Calculations on tetragonal Rh₄W (I4/m) with r2SCAN yield an atomic volume of 14 A^3/atom.
With PBEsol, we obtain for orthorhombic HfO₈SiSn₂ (Immm) an atomic volume of 11 A^3/atom.
Calculations on ZrMo3S2Te6 (P3m1) with rev-vdW-DF2 yield an atomic volume of 24 A^3/atom.
Calculations on monoclinic Ge₅SeSnTe₅ (Cm) (-3% uniaxial deformation along [001]) with r2SCAN yield an atomic volume of 28 A^3/atom.
With SevenNet-l3i5 (machine-learned potential), we obtain for orthorhombic MoRu₅ (Cmmm) an atomic volume of 14 A^3/atom.
With r2SCAN, we obtain for tetragonal Co₄TaW₄ (I4/mmm) an atomic volume of 14 A^3/atom.
Calculations on TiPtSe2Te2 (P3m1) (+3% uniaxial strain along [1-100]) with r2SCAN+D3(BJ) yield an atomic volume of 25 A^3/atom.
With PET-OMAD-S (machine-learned potential), we obtain for tetragonal ordered Zn₀.₅Cd₀.₅KF₃ (P4/mmm) (3 GPa) an atomic volume of 15 A^3/atom.
With r2SCAN, we obtain for cubic CdS₄Sn₃ (Pm-3m) (-2.4% (001) biaxial strain) an atomic volume of 23 A^3/atom.
Calculations on trigonal CoNi₃Sn₂ (P-3m1) (-1.2% (0001) biaxial strain) with PET-OMat-S (machine-learned potential) yield an atomic volume of 14 A^3/atom.
Calculations on AuAg4 (Immm) with HSE06 yield an atomic volume of 18 A^3/atom.
With r2SCAN, we obtain for orthorhombic HfLuNO₂ (Imma) (2.5 GPa) an atomic volume of 13 A^3/atom.
With HSE06, we obtain for hexagonal LiO₂Sc (P6₃/mmc) an atomic volume of 13 A^3/atom.
With LDA, we obtain for CaTl2As2 (P63/mmc) an atomic volume of 27 A^3/atom.
With r2SCAN, we obtain for Co3NiAl2 (Cm) (-1.6% biaxial strain in the (100) plane) an atomic volume of 12 A^3/atom.
Calculations on LiNCO (R3m) with vdW-DF2 yield an atomic volume of 11 A^3/atom.
With PBEsol, we obtain for tetragonal Cu₅Pt (P4/mmm) an atomic volume of 12 A^3/atom.
With GFN1-xTB (tight binding), we obtain for cubic spinel zinc gallium oxide (-0.8% uniaxial deformation along [001]) an atomic volume of 12 A^3/atom.
Calculations on orthorhombic CsF₅NiRb (Imm2) with HSE06 yield an atomic volume of 21 A^3/atom.
With r2SCAN+D3(BJ), we obtain for monoclinic S₈Ta₅ (C2/m) (+1.6% (100) biaxial strain) an atomic volume of 18 A^3/atom.
With PBEsol, we obtain for cubic La₃Te₄ (I-43d) an atomic volume of 31 A^3/atom. Experimentally, it has a volume of 31.88 Å³/atom (diffraction).
With PBEsol, we obtain for monoclinic Bi₂GaIS₄ (C2/m) an atomic volume of 26 A^3/atom.
Calculations on hexagonal ordered Ga₀.₅Al₀.₅Bi (P6₃mc) with r2SCAN+D3(BJ) yield an atomic volume of 30 A^3/atom.
With PET-OMat-S (machine-learned potential), we obtain for WCo2 (C2/m) an atomic volume of 12 A^3/atom.
Calculations on monoclinic SeTeZr (C2/m) (+0.8% uniaxial deformation along [010]) with rev-vdW-DF2 yield an atomic volume of 28 A^3/atom.
Calculations on In3GaAs3Sb (P4/mmm) with r2SCAN yield an atomic volume of 24 A^3/atom.
Calculations on orthorhombic Cr₅Fe₃ (Cmmm) with r2SCAN (remark: doubtful) yield an atomic volume of 12 A^3/atom.
Calculations on cubic LiLuNiSi (F-43m) with PBEsol yield an atomic volume of 14 A^3/atom.
Calculations on tetragonal CuIn₃Zr₄ (P4/mmm) with SevenNet-0 (machine-learned potential) yield an atomic volume of 21 A^3/atom.
With MACE-MPA-0 (machine-learned potential), we obtain for monoclinic ordered BaSi₀.₂₅Ge₀.₇₅ (Cm) (-1.6% uniaxial deformation along [010]) an atomic volume of 33 A^3/atom.
Calculations on orthorhombic Ba₂PdPtSn₄ (Amm2) with MACE-MPA-0 (machine-learned potential) yield an atomic volume of 28 A^3/atom.
With HSE06, we obtain for monoclinic Al₂Y₃Zn₄ (C2/m) an atomic volume of 21 A^3/atom.